Compound  Symmetry  System  Method  Remark  Result  experiment
orthorhombic BeSiN2  Pna21  Mo substituting for Si, 1 in 8  HISS  -  calculated largest energy gap near the Fermi level 3.541 eV; calculated energy gap between occupied and unoccupied states 3.541 eV; total magnetic moment per cell 2 μ_B  -
Bi2Al4O9  Pbam  Sb substituting for Bi, 1 in 4  PBEsol+U  -  calculated largest energy gap near the Fermi level 2.744 eV; calculated energy gap between occupied and unoccupied states 2.744 eV  -
orthorhombic K2AgVSe4  Fddd, #70  As_Se, 1 in 16  HSE06  -  calculated largest energy gap near the Fermi level 1.035 eV; calculated energy gap between occupied and unoccupied states 1.035 eV; total magnetic moment per cell 1 μ_B; largest local magnetic moment (spin contribution) 0.344 μ_B  -
Al2B5N7  R3m  -  DD-RSH-CAM  -  calculated largest energy gap near the Fermi level 5.206 eV; calculated energy gap between occupied and unoccupied states 5.206 eV  -
rhombohedral GeAs2Te4  R-3m, #166  vanadium incorporated on the germanium sublattice, 1 in 4  PBE0  -  calculated largest energy gap near the Fermi level 0.841 eV; calculated energy gap between occupied and unoccupied states 0.841 eV; total magnetic moment per cell 3 μ_B; largest local magnetic moment (spin contribution) 2.733 μ_B  -
tetragonal Sr3AlO4H  I4/mcm, #140  V_Al×, 36-atom cell  PBEsol  -  calculated largest energy gap near the Fermi level 4.181 eV; calculated energy gap between occupied and unoccupied states 0.000 eV  -
RbFeO6I  P312  neutral Ar interstitial, 27-atom cell  PBEsol  doubtful  calculated largest energy gap near the Fermi level 0.324 eV  -
triclinic InGaAl3P5  P1, #1  -  mBEEF  -  calculated largest energy gap near the Fermi level 1.965 eV; calculated energy gap between occupied and unoccupied states 1.965 eV  -
monoclinic Mg2Cd2HgTe5  Cm, #8  -  mBEEF  -  calculated largest energy gap near the Fermi level 1.423 eV; calculated energy gap between occupied and unoccupied states 1.423 eV  -
monoclinic Cd7BiSe8  Cm, #8  close pair  HSE06  -  calculated largest energy gap near the Fermi level 1.204 eV; calculated energy gap between occupied and unoccupied states 0.061 eV  -
InVO4-I  -  -  HSE06  -  calculated largest energy gap near the Fermi level 4.676 eV; calculated energy gap between occupied and unoccupied states 4.676 eV  -
monoclinic IrP2  P2_1/c, #14  Ru_Ir, 1 in 12  vdW-DF-cx  -  calculated largest energy gap near the Fermi level 0.624 eV; calculated energy gap between occupied and unoccupied states 0.000 eV  undoped IrP2 (arsenopyrite, P21/c): optical gap 1.1 eV (single crystal, 295 K, contains 0.24 wt% Sn and 0.006 wt% Cu, optical absorption)
monoclinic KHClI  Pm, #6  -  DD-PBE0  -  calculated largest energy gap near the Fermi level 6.821 eV; calculated energy gap between occupied and unoccupied states 6.821 eV  -
Ge2SSe  Cm  -  HSE06  -  calculated largest energy gap near the Fermi level 0.452 eV; calculated energy gap between occupied and unoccupied states 0.452 eV  Ge2SSe (alloy, Pnma): band gap 1.28 eV (optical absorption)
rhombohedral Na2TaBiO6  R3, #146  -  BLYP  doubtful  calculated largest energy gap near the Fermi level 1.937 eV  -
wolframite-type ScTaO4  P2/c  -  HISS  -  calculated largest energy gap near the Fermi level 6.686 eV; calculated energy gap between occupied and unoccupied states 6.686 eV  -